{"formula": "SiO2", "sg": "P6422", "case": "+0.8% biaxial strain in the (0001) plane", "xc": "PET-MAD-S 1.6 (machine-learned potential)", "remark": "without LO-TO splitting", "highest zone-center phonon frequency [cm⁻¹]": 1145, "experiment": "unstrained SiO2 (P42/mnm): highest zone-centre phonon 966.2 cm⁻¹ (Raman)"}
{"formula": "cubic PbK2IF6", "sg": "Fm-3m, cubic", "xc": "LDA", "remark": "doubtful: it includes the strain energy of another functional's geometry", "formation energy [eV per atom]": -2.0}
{"formula": "tetragonal Cd2K4CS2", "sg": "P4/mmm, tetragonal", "xc": "PET-OMat-S (machine-learned potential)", "volume [Å³ per atom]": 28}
{"formula": "rhombohedral MoNb2Zr2C5", "sg": "R-3m, rhombohedral", "case": "(11-20) plane strained biaxially by +1.5%", "xc": "PBE", "density of states within about 0.2 eV of the Fermi level [states/eV per atom]": 0.350, "energy relative to the unstrained cell [meV/atom]": 8.820, "mean in-plane stress, positive in tension [GPa]": 7.976}
{"formula": "GaTe", "case": "sheet, -0.5% biaxial strain in its plane", "xc": "PBEsol", "ionization potential [eV]": 5.0}
{"formula": "tetragonal hafnium germanate", "sg": "I41/a, tetragonal", "case": "under an applied pressure of 5 GPa", "xc": "PBE0@PBE", "theoretical smallest direct gap [eV]": 7.296}
{"formula": "rhombohedral ordered Si0.5Ge2.5N4", "sg": "R-3m, rhombohedral", "case": "sheared by +6.75% between the [11-20] and [1-100] axes", "xc": "WC", "theoretical smallest direct gap [eV]": 1.469}
{"formula": "trigonal Ni2MgO3", "sg": "P-3m1, trigonal", "xc": "PBE+U", "hole mass (harmonic mean over directions) [m_e]": 1.156, "largest spin moment on one atom [μB]": 1.766}
{"formula": "zincblende aluminium antimonide", "case": "(111) plane strained biaxially by +1%", "xc": "r²SCAN+SOC", "remark": "doubtful", "mean electron effective mass [electron masses]": 0.18, "experiment": "unstrained AlSb (F-43m): electron mass 0.3 m_e (approximate)"}
{"formula": "rutile zinc(II) fluoride", "case": "-1.5% axial strain in the [001] direction", "xc": "PBE", "static dielectric constant": 8}
{"formula": "Pt2Ni3Cu5", "sg": "C2/m", "case": "+3% uniaxial strain along [100]", "xc": "EAM (force field)", "energy relative to the unstrained cell [meV/atom]": 5.545, "uniaxial stress, positive in tension [GPa]": 4.964}
{"formula": "HfAgSn", "sg": "P-62m", "xc": "PBEsol", "density of states within about 0.2 eV of the Fermi level [states/eV per atom]": 0.765, "shear modulus (Hill average) [GPa]": 33.70, "Young's modulus (Hill average) [GPa]": 92.22, "elastic constant C11 [GPa]": 151.5, "elastic constant C12 [GPa]": 91.01, "elastic constant C13 [GPa]": 108.2}